Calculated properties

## YbCu$_2$Si$_2$, (100)-cut slab, with a thickness of about 8 Å
SOGGA results
density of electronic states g(E) within roughly 0.2 eV on either side of the Fermi level: 0.360 states/eV per atom

## NaLa$_2$IrO$_6$ in P2$_1$/c, neutral vacant oxygen site (site 3 of 3), supercell size: 40 atoms, reference: pure elements
r2SCAN+D3(BJ) results
remark: doubtful: it includes the strain energy of another functional's geometry
ΔE$_f$: 4.08 eV

## Na$_7$Ag$_5$Sb$_4$O$_{16}$ in P2
SevenNet-0 (machine-learned potential) results
ΔE$_f$: -1.29 eV per atom

## TiCoAl$_4$ in Amm2
DFT-r2SCAN results
unit cell dimension a: 3.824 Å
lattice constant b: 3.925 Å
unit-cell edge length c: 11.40 Å

## Cs2AsBr5 in I4mm, neutral Br vacancy (site 2 of 2), 32-atom cell
DFT-r2SCAN results
mean radial displacement of the defect's first coordination shell (positive outward): 0.080 Å
maximum displacement of a host atom from its unrelaxed position: 3.490 Å

## Mn2AuN in R-3m, (11-20) surface, 8.6 Å film
DFT-PBEsol results
surface formation energy: 1.91 J/m^2

## In$_3$Al$_2$N$_2$P$_3$(010) slab in Imm2, thickness t = 5.8 Å
DFT-r2SCAN results
conduction band minimum below the vacuum level: 4.40 eV

## Sn3SiO8 in P3m1
DFT-HSE06 results
conduction-band effective mass: 0.40 m0

## HfZrGa$_2$ in I4$_1$md
DFT (LDA) results
remark: doubtful: it includes the strain energy of another functional's geometry
ΔE$_f$: -0.64 eV per atom

## Hf$_2$ZrNbN$_4$ in Pmm2, neutral vacant hafnium site (site 1 of 2), supercell size: 32 atoms, reference: pure elements
r2SCAN+SOC results
remark: doubtful: it includes the strain energy of another functional's geometry
ΔE$_f$: 2.01 eV

## Mg$_4$PtCu(100) slab in I422, thickness t = 9.6 Å
DFT-HSE06 results
E$_{vac}$ − E$_F$: 3.28 eV

## BaCaAg$_2$Zn$_2$(11-20) slab in P-3m1, thickness t = 9.3 Å
r2SCAN+SOC results
computed band gap: 0.00 eV

## Hf$_2$Ta$_2$GaSi in C2
PET-OMat-S (machine-learned potential) results
bulk elastic modulus: 158 GPa

## W$_3$TaNb$_2$Pt$_6$ in C2/m
DFT-PBEsol results
ΔE$_f$: -0.45 eV per atom

## KNaCdSnS$_4$ in I-4
DFT-PBEsol results
ΔE$_f$: -0.84 eV per atom

## BaCu$_2$Si in Pmmn
DFT-r2SCAN results
unit cell dimension a: 4.190 Å
lattice constant b: 6.626 Å
unit-cell edge length c: 6.084 Å

## Hf$_3$Ti$_7$Ga$_3$Sb$_3$ in P-62m, germanium on the antimony site, 1/6 substitution
DFT-HSE06 results
substitutional energy: -0.41 eV

## MgCu$_3$O$_4$ in Pm-3m
DFT-r2SCAN results
density of electronic states g(E) within roughly 0.4 eV on either side of the Fermi level: 0.529 states/eV per atom

## hexagonal GaTe, sodium on the tellurium site, 1/16 substitution
rev-vdW-DF2 results
remark: doubtful: it includes the strain energy of another functional's geometry
substitutional energy: 1.26 eV

## AlGa$_2$N$_3$ in Cmc2$_1$
HSE06@PBE results
computed band gap: 3.99 eV
observed: AlGa2N3 (alloy, P63mc): band gap 4.09 eV (film, photoluminescence peak)

## Ba$_2$CdH$_6$ in I4/mmm, zinc on the cadmium site, 1/5 substitution
DFT-HSE06 results
remark: doubtful: it includes the strain energy of another functional's geometry
substitutional energy: -0.47 eV

## Ta$_3$Co$_8$Sn in R3m
DFT-r2SCAN results
remark: doubtful: it includes the strain energy of another functional's geometry
ΔE$_f$: -0.04 eV per atom

## MnAu$_7$ in I4/mmm
BLYP results
density of electronic states g(E) within roughly 0.4 eV on either side of the Fermi level: 0.425 states/eV per atom
largest on-site spin moment: 4.059 μB

## Sc2C in P-3m1
SevenNet-l3i5 (machine-learned potential) results
volume per atom: 18.2 A^3/atom